{"compound": "Cu2GaAlO4", "space_group": "P-3m1", "system": "+2% uniaxial strain along [0001], other dimensions held", "method": "revPBE+D3(BJ)", "calculated band gap E_g [eV]": 1.09, "observed": "unstrained CuAl0.5Ga0.5O2 (alloy, R-3m): band gap = 2.84 eV (optical absorption)"}
{"compound": "AlTaO4", "space_group": "#115", "system": "constrained to the ScTaO4 lattice", "method": "HSE06", "calculated band gap E_g [eV]": 4.01}